| compound | space group | system | theory | remark | IP [eV] | measured |
|---|---|---|---|---|---|---|
| CdGeI4 | Pm, monoclinic | two-dimensional (2D) nanosheet, 1 layer | HSE06@PBE | - | 6.29 | - |
| AlGaInAs3 | P3m1, trigonal | (11-20) surface, 8.3 Å film | HSE06@PBE | - | 5.47 | - |
| SnCdPSb | R3m, rhombohedral | (11-20) surface, 6.6 Å film | DFT-PBE | - | 4.92 | - |
| GaAl3Sb4 | R3m | (11-20) surface, 4.4 Å film | r2SCAN+D3(BJ) | - | 5.26 | - |
| cooperite (platinum(II) sulfide) | - | (101) surface, 15.3 Å film | RPBE | - | 5.34 | - |
| InSbTe3 | R3m, rhombohedral | two-dimensional (2D) nanosheet, 1 layer | optB88-vdW | doubtful | 5.03 | - |
| β-NaFeO2-type zinc germanium nitride | - | (100) surface, 5.5 Å film | DFT-PBE | - | 5.66 | - |
| ordered Mg0.2Cd0.2Zn0.6S | R3m, rhombohedral | (11-20) surface, 5.8 Å film | DFT (r2SCAN) | - | 6.28 | - |
| Zn3SSe2 | Cmc21 | (100) surface, 5.9 Å film | DFT-PBEsol | - | 6.09 | - |
| yttrium orthoaluminate (YAlO3) | R-3c, rhombohedral | (11-20) surface, 5.3 Å film | DFT-PBE | - | 6.47 | - |
| indium monosulfide (InS) | P63/mmc, hexagonal | two-dimensional (2D) nanosheet, 1 layer | HSE06@PBE | - | 6.93 | - |
| Cd3Zn2S3Se2 | R3m | (11-20) surface, 6.1 Å film | DFT-PBE | - | 5.77 | - |
| CdPSe3 | R-3, rhombohedral | two-dimensional (2D) nanosheet, 2 layers | r2SCAN+D3(BJ) | - | 5.90 | - |
| zinc monoarsenide (ZnAs) | Pbca, orthorhombic | (010) surface, 7.3 Å film | DFT-PBE | - | 4.88 | - |
| ordered Ge0.5SiSn0.5C | P3m1, trigonal | (11-20) surface, 5.2 Å film | DFT-PBE | - | 4.36 | - |
| ordered Ga0.75Al0.25P0.75As0.25 | R3m, rhombohedral | (11-20) surface, 5.8 Å film | DFT-PBEsol | - | 5.38 | - |
| ordered Sn0.5Ge0.5 | F-43m, cubic | (110) surface, 6.5 Å film, hydrogen-capped | DFT-PBE | - | 4.73 | - |
| magnesium silicide (Mg2Si) | Fm-3m, cubic | (110) surface, 8.9 Å film | DFT-PBEsol | - | 3.88 | - |
| ordered W0.5Mo0.5S2 | - | neutral W-on-Mo antisite (W_Mo) in a sheet, 36-atom cell | DFT-PBE | - | 5.83 | - |
| Nb2S5 | Pmmn, orthorhombic | two-dimensional (2D) nanosheet, 2 layers | r2SCAN+rVV10 | - | 6.89 | - |
| β-GaS | P63/mmc | sheet, 2 layers | PBEsol+D3 | - | 5.90 | GaS (P63/mmc): ionisation energy = 6.5 eV (ultraviolet photoemission in ultrahigh vacuum) |
| VNbO5 | Cm, monoclinic | (010) surface, 5.5 Å film | DFT (r2SCAN) | - | 6.89 | - |
| Ga4AlP2As3 | R3m | (11-20) surface, 5.9 Å film | DFT-PBEsol | - | 5.22 | - |
| cesium chloride (CsCl) | - | slab model of the (110) surface, about 14 Å thick, with F for the outermost Cl | DFT-PBE | - | 4.30 | - |